Simulation summary

Q: What does PET-OMat-S (machine-learned potential) give for Ta2NbB6 [R-3m, No. 166]?
A: The mean atomic volume is 9 A^3/atom.

Q: What does PBEsol give for Co2AgCu3Al2 [R3m]?
A: The mean atomic volume is 12 A^3/atom.

Task: estimate the PET-OMat-S (machine-learned potential) result for Si2HfVN4 [R3m, No. 160].
Answer: mean atomic volume 9 A^3/atom

Q: What does vdW-DF give for bismuth triselenide [R-3m, No. 166] (at 2 GPa)?
A: The mean atomic volume is 30 A^3/atom.
In the lab, Bi2Se3 (R-3m) at ambient pressure shows a volume of 28.38 Å³/atom (diffraction).

Task: estimate the PET-OMat-S (machine-learned potential) result for Ba5Al6 [P-6m2, No. 187].
Answer: mean atomic volume 33 A^3/atom

Task: estimate the LDA result for As2TeSeBr2 [Cm].
Answer: mean atomic volume 26 A^3/atom

Q: What does PBEsol give for Sc5GaN6 [C2/m, No. 12]?
A: The mean atomic volume is 11 A^3/atom.

Task: estimate the r2SCAN result for MnCo2InN [P4/mmm, No. 123] (-0.8% uniaxial strain along [001]) (remark: doubtful).
Answer: mean atomic volume 12 A^3/atom

Task: estimate the PET-OMAD-S (machine-learned potential) result for Cs4CuAgAs2 [C2/m].
Answer: mean atomic volume 34 A^3/atom

Task: estimate the r2SCAN+D3(BJ) result for CuClI [P-1, No. 2] (+0.75% uniaxial strain along [100]).
Answer: mean atomic volume 26 A^3/atom

Task: estimate the PET-OMAD-S (machine-learned potential) result for Sb2InSn [P4/mmm, No. 123] (-2% biaxial strain in the (001) plane).
Answer: mean atomic volume 27 A^3/atom

Q: What does PBEsol give for Ti6W5Rh [Immm, No. 71]?
A: The mean atomic volume is 15 A^3/atom.

Task: estimate the PBEsol result for Mn2Pt3 [I4/mmm, No. 139] (remark: not the ground state).
Answer: mean atomic volume 14 A^3/atom

Task: estimate the r2SCAN result for WMoRuCu [Pmm2] (at 5 GPa).
Answer: mean atomic volume 14 A^3/atom

Task: estimate the rev-vdW-DF2 result for SnPt2S2Se4 [P-3m1, No. 164].
Answer: mean atomic volume 22 A^3/atom

Q: What does PET-OMAD-S+D3(BJ) (machine-learned potential) give for Ag2TeCl6 [R-3] (-0.5% biaxial strain in the (11-20) plane)?
A: The mean atomic volume is 23 A^3/atom.

Task: estimate the PET-OMAD-S (machine-learned potential) result for TiSb3P [Pm, No. 6] (+1% uniaxial strain along [010]).
Answer: mean atomic volume 23 A^3/atom

Task: estimate the PET-MAD-S 1.6 (machine-learned potential) result for Na2ZnSnS4 [I-42m, No. 121].
Answer: mean atomic volume 25 A^3/atom

Q: What does GFN1-xTB (tight binding) give for SiGe8C [R3m, No. 160]?
A: The mean atomic volume is 22 A^3/atom.

Task: estimate the MACE-MPA-0 (machine-learned potential) result for LaN2 [Fm-3m, No. 225].
Answer: mean atomic volume 17 A^3/atom

Q: What does PET-OMat-S (machine-learned potential) give for RhPt5 [P4/mmm, No. 123] (+4.5% biaxial strain in the (001) plane)?
A: The mean atomic volume is 16 A^3/atom.

Task: estimate the r2SCAN+rVV10 result for TaMo4S6Se4 [P3m1, No. 156].
Answer: mean atomic volume 19 A^3/atom

Q: What does r2SCAN+rVV10 give for Ta2NbMoSe8 [Pmm2, No. 25]?
A: The mean atomic volume is 22 A^3/atom.

Q: What does LDA give for MnFeSe2 [P-4m2] (remark: doubtful)?
A: The mean atomic volume is 17 A^3/atom.

Q: What does PBEsol+D3 give for wurtzite zinc telluride (started as wurtzite)?
A: The mean atomic volume is 27 A^3/atom.
In experiments on ZnTe (P63mc), the volume is 27.59 Å³/atom (diffraction).

Q: What does r2SCAN give for AgCu2GaSe4 [I-42m, No. 121]?
A: The mean atomic volume is 22 A^3/atom.

Task: estimate the MACE-MPA-0 (machine-learned potential) result for MgMn2B2 [I4/mmm].
Answer: mean atomic volume 10 A^3/atom

Q: What does HSE06+D3(BJ) give for C7H4Br2Se [P21/m, No. 11]?
A: The mean atomic volume is 14 A^3/atom.

Task: estimate the r2SCAN result for Ca2Ni4AgSn3 [P-4m2, No. 115].
Answer: mean atomic volume 19 A^3/atom

Q: What does MACE-MPA-0 (machine-learned potential) give for LuGeTeO6 [P312, No. 149]?
A: The mean atomic volume is 12 A^3/atom.

Task: estimate the PBEsol result for IrCo2 [P-3m1, No. 164] (+1.6% biaxial strain in the (0001) plane).
Answer: mean atomic volume 12 A^3/atom

Q: What does HSE06 give for VIrRhCo [Pmmm, No. 47] (at 2 GPa)?
A: The mean atomic volume is 12 A^3/atom.